Computed values

beta-ZrSi [No. 63], NSP calculation by DFT-r2SCAN -> cell volume per atom 17.6 Å³/atom [expt.: ZrSi (Cmcm): volume 17.49 Å³/atom (diffraction)]